Task: estimate the PBEsol+DMFT result for a Zr_{Zn} center in LiNbO3-type zinc metatitanate (1 in every 8 substituted) (remark: doubtful: the result may have an error that comes from the set-up or the analysis).
Answer: largest lasting moment of a d shell in the paramagnet 0.077 μB and largest instantaneous moment of a d shell 1.129 μB

Task: estimate the DFT-PBEsol result for the (10-11) surface of α-Ti in P63/mmc (15.4 Å film).
Answer: calculated band gap 0.00 eV
As measured, bulk Ti (P63/mmc) has a band gap of 0 eV (a metal, no gap).